r2SCAN meta-GGA gives LuNbO4 (P-4m2) (at 4 GPa) an orientationally averaged effective hole mass (harmonic average) of 1.456 m_e.
DFT (PBEsol) gives cubic strontium zirconium oxide (Pm3̄m) a volumetric mass density of 5.346 g/cm^3, an average nearest-neighbor distance ⟨dNN⟩ of 2.236 angstrom, a cell parameter a of 4.130 angstrom and a mean Zr-site bond distance (CN = 6) of 2.065 angstrom. In experiments on it, the density is 5.48 g/cm³ (cubic perovskite, pycnometry) and a = 4.154 Å (cubic perovskite).
PET-OMAD-S (machine-learned potential) predicts that C₈MoSi₇ (R3m) has a cell volume per atom of 11 Å^3/atom.
HSE06@PBE gives Ag₂F₅LiNa₂ (Imm2) (at 6 GPa) a computed minimum direct energy gap of 3.315 eV.
DFT (PBE) predicts that GaNi₂Sb (Pmn2₁) (+3.6% biaxial (001) strain at constant perpendicular cell length) has a DOS near EF (about ±0.2 eV) of 0.423 states/eV per atom, an energy relative to the unstrained structure of 30.06 meV per atom and a mean in-plane stress (negative in compression) of 7.691 GPa.
PBE+U gives C₂CoFeO₆ (R3̄) (under biaxial strain of -0.8% in the (0001) plane) a magnetic moment of 0.7 μB per atom.
DFT-LDA gives rock-salt ScAs (Fm-3m) a compression modulus of 100 GPa.
rVV10 predicts that AlCu₂Ni (F4̄3m) (at 6 GPa) has a DOS near EF (about ±0.2 eV) of 0.404 states/eV per atom and a ⟨vF⟩ of 8.059 10⁵ m/s.
DFT-LDA predicts that CGeSn₄ (Imm2) has a volumetric mass density of 6.165 g/cm^3, an average nearest-neighbor distance ⟨dNN⟩ of 2.466 angstrom, a cell parameter a of 3.998 angstrom, a unit-cell parameter b of 4.088 angstrom, a c-axis lattice parameter of 18.44 angstrom and an average distance from the Sn site to its first coordination shell of 2.664 angstrom.
SevenNet-0 (machine-learned potential) gives AlBi₂O₆Sc (R3) (remark: without LO-TO splitting) an ω_max(Γ) of 670 cm-1.
SevenNet-0 (machine-learned potential) gives AlHf₂LiO₆ (P4/mmm) (remark: without LO-TO splitting) an ω_max(Γ) of 810 cm-1.
PET-MAD-S 1.6 (machine-learned potential) predicts that SeTe₂Zn₃ (P3m1) has a lowest Γ-point phonon frequency excluding acoustic modes (imaginary reported as negative) of 43.15 cm-1.
DFT-LDA predicts that GeN₄Si₂ (Pm) (uniaxial strain ε = -2% along [010]) has a computed band gap of 3.9 eV.
PET-OMat-S (machine-learned potential) predicts that CdGeMgO₆Sn (R3) (under biaxial strain of +3% in the (0001) plane) has an energy relative to the unstrained structure of 20.44 meV per atom and a mean in-plane stress (negative in compression) of 9.236 GPa.
MACE-MPA-0 (machine-learned potential) gives GaInTe₂ (P4/mmm) a stiffness matrix element C44 of 15.51 GPa, a ν_VRH of 0.310, a longitudinal sound velocity vl (polycrystalline) of 3.287 km/s, a vt (polycrystal) of 1.725 km/s and a θD from elastic constants of 188.1 K.
DFT (PBEsol) gives CuMnSb (I-4m2) a DOS near EF (about ±0.4 eV) of 0.331 states/eV per atom and a maximum spin magnetic moment on a single atom of 4.194 μ_B. Experimentally, CuMnSb (cubic half-Heusler, F-43m) has an ordered moment of 3.9 μB (for Mn).
rev-vdW-DF2 predicts that HfSe₄Ti (P3̄m1) (uniaxial strain ε = +1% along [112̄0]) has a cell volume per atom of 23 Å^3/atom.
PET-MAD-S 1.6 (machine-learned potential) predicts that CGe₆Sn (P3m1) has a cell volume per atom of 21 Å^3/atom.
SCAN predicts that C₂Nb₄PS (P6̄m2) has a DOS near EF (about ±0.2 eV) of 0.401 states/eV per atom.
DFT-LDA predicts that S₂Se₂TaW (P3m1) has a Fermi-level density of states of 0.492 states/eV per atom.
DFT-LDA gives β-AlNi a DOS near EF (about ±0.2 eV) of 0.404 states/eV per atom and a ⟨vF⟩ of 7.439 10⁵ m/s.
PET-OMat-S (machine-learned potential) predicts that N₂ScTi (P4/mmm) (remark: without LO-TO splitting) has an ω_max(Γ) of 581 cm-1.
DFT (PBEsol) predicts that BaCd₂S₃ (Cmmm) (fixed SrCd₂S₃ cell) has an average nearest-neighbor distance ⟨dNN⟩ of 2.582 angstrom and a mean Ba-site bond distance (CN = 8) of 3.202 angstrom.
DFT (PBEsol) gives CoFeMn₂Ti₂V₂ (P4mm) (uniaxial strain ε = +1% along [001]) a mean ε_trans of -0.247 %.
DFT (PBE) gives GaInO₃ (R3̄) a cell parameter a of 5.305 angstrom, a c-axis lattice parameter of 14.31 angstrom, a volumetric mass density of 6.642 g/cm^3 and an average nearest-neighbor distance ⟨dNN⟩ of 2.013 angstrom.
DFT (PBE) gives Al₅As₂N₂P (R3m) a cell volume per atom of 17 Å^3/atom.
MS2 predicts that SnSiO4 (C2) (+3% uniaxial strain along [001], other dimensions held) has an effective mass of electrons of 0.64 m_e.
PET-MAD-S 1.6 (machine-learned potential) predicts that aluminium nitride (P6₃/mmc) (uniaxial strain ε = -0.75% along [112̄0]) has a cell volume per atom of 8 Å^3/atom. In experiments on unstrained AlN (P63mc), the volume is 10.43 Å³/atom (diffraction).
DFT (PBE) predicts that Pd5NiTe6 (P-3m1) (on the lattice of Cr5NiTe6) has an average nearest-neighbor distance ⟨dNN⟩ of 2.792 angstrom and a mean Pd-site bond distance (CN = 8) of 2.894 angstrom.
DFT (PBE) predicts that SnTa₂Zn (Pmmm) (+1.6% biaxial (001) strain at constant perpendicular cell length) has a computed band gap of 0.0 eV.
r2SCAN+D3(BJ) predicts that NbGe2Sb (P3m1) has a cell volume per atom of 24 Å^3/atom.
DFT (PBEsol) gives CdSSeZn (Pmm2) (at 0.5 GPa) a cell volume per atom of 23 Å^3/atom.